Calculated properties

Compound & Symmetry & Case & Functional & Result & measured \\
\hline
La5Ir2Pt2 & Cmce & - & DFT-r2SCAN & ρ 10.43 g/cm3; energy relative to the most stable decomposition products 38 meV/atom; cohesive energy 5.98 eV atom⁻¹; density of states at the Fermi level 0.52 per eV per atom & - \\
SrGeSe$_{2}$ & P2$_{1}$/c, No. 14 & (010) surface plane & r2SCAN+rVV10 & surface formation energy 0.38 J/m2 & - \\
ilmenite-type magnesium metagermanate & R$\bar{3}$, No. 148 & - & DFT-HSE06 & average volume per atom 9.7 Å³/atom & volume = 9.67 Å³/atom (diffraction) \\
Zr$_{2}$GaSb$_{3}$ & P$\bar{4}$m2, No. 115 & (001) surface plane & DFT-r2SCAN & r2SCAN-calculated hydrogen adsorption energy ΔE_H 0.01 eV & - \\
In$_{31}$RuTe$_{16}$S$_{32}$ & Cm, No. 8 & - & r2SCAN+rVV10 & average volume per atom 30.7 Å³/atom & - \\
Cd$_{2}$OTe & I$\bar{4}$2d, No. 122 & - & HSEsol & calculated VBM–CBM gap 0.44 eV & - \\
LiBiO$_{2}$ & Ibam, No. 72 & - & DFT-HSE06 & calculated smallest direct gap 3.17 eV; calculated energy gap including spin-orbit interaction 2.98 eV & - \\
CsBiCdTe3 & Cmcm & - & r2SCAN with spin-orbit coupling & signed inversion gap at the r2SCAN level (positive if normal, negative if inverted) 0.68 eV & - \\
InGaSe$_{3}$ & P6$_{1}$, No. 169 & - & DFT-HSE06 & magnetic moment 0.00 Bohr magnetons per atom & - \\
UTaC$_{2}$ & R$\bar{3}$m, No. 166 & spin-paired calculation & DFT-r2SCAN & average volume per atom 12.8 Å³/atom & - \\
Zr$_{4}$Ni$_{2}$N & Fd$\bar{3}$m, No. 227 & - & DFT-r2SCAN & γ (most stable face and termination) 1.88 J/m2 & - \\
In3AlO6 & R-3 & - & r2SCAN+rVV10, averaged at 300 K & mean hole effective mass m$_{h}$* 3.83 m_0 & - \\